Computed values

HSE run on tetragonal Cs2AsF5 (I4mm) finished: computed lowest direct band-gap energy E_dir = 6.195 eV
r²SCAN+rVV10 run on PbHfO3 (C2/m) finished: computed lowest direct band-gap energy E_dir = 3.227 eV [experiment: PbHfO3 (perovskite, Pbam): band gap 3.4 eV (optical measurement)]
HSE run on rhombohedral Cd4HgS2Se3 (R3m), (11-20) face, 8.5-Å-thick slab finished: computed lowest direct band-gap energy E_dir = 2.109 eV
HSE run on hexagonal SrHSBr (P63mc), (11-20) face, 11.7-Å-thick slab finished: computed lowest direct band-gap energy E_dir = 4.767 eV
TM run on Cs2SnCl2I2 (I4/mmm) finished: computed lowest direct band-gap energy E_dir = 1.612 eV [experiment: optical gap 2.62 eV (powder, diffuse reflectance)]
HSEsol+SOC run on orthorhombic TeO2 (Fdd2) finished: computed lowest direct band-gap energy E_dir = 4.964 eV [experiment: TeO2 (alpha-TeO2 (paratellurite), P41212): smallest direct gap 3.79 eV (powder, diffuse reflectance spectroscopy)]
r²SCAN run on orthorhombic LaCoC2 (Amm2), (110) face, 11.8-Å-thick slab finished: computed lowest direct band-gap energy E_dir = 0.213 eV
GAM run on trigonal CsHgTlCl6 (P312), (11-20) face, 13.7-Å-thick slab finished: computed lowest direct band-gap energy E_dir = 2.552 eV
HSE12+SOC run on cubic LaAgInGa (F-43m), (110) face, 5.0-Å-thick slab (remark: doubtful: the gap is so narrow that the bands may be crossed or inverted) finished: computed lowest direct band-gap energy E_dir = 0.111 eV
r²SCAN+D3(BJ)-ATM run on tetragonal Hg3ZnTe4 (I-42m), (100) face, 16.0-Å-thick slab finished: computed lowest direct band-gap energy E_dir = 0.973 eV
SCAN+rVV10 run on orthorhombic NaIO3 (Pnma), (100) face, 12.8-Å-thick slab finished: computed lowest direct band-gap energy E_dir = 3.905 eV
HSE06+D3 run on monoclinic In3Ga3SeTe5 (Cm), sheet, thickness of 2 layers finished: computed lowest direct band-gap energy E_dir = 1.878 eV
HSE12s run on orthorhombic HfO2 (Pmn21) finished: computed lowest direct band-gap energy E_dir = 6.060 eV [experiment: HfO2 (phase not stated): smallest direct gap 5.9 eV]
GW (G0W0 from r²SCAN) run on monoclinic ZnPSeS2 (C2/m), sheet, thickness of 2 layers finished: computed lowest direct band-gap energy E_dir = 3.858 eV
HSEsol run on orthorhombic Ga2AlSb3 (Cmc21), (100) face, 19.4-Å-thick slab finished: computed lowest direct band-gap energy E_dir = 1.367 eV
HSE run on hexagonal NaICl2 (P63/mmc) finished: computed lowest direct band-gap energy E_dir = 2.582 eV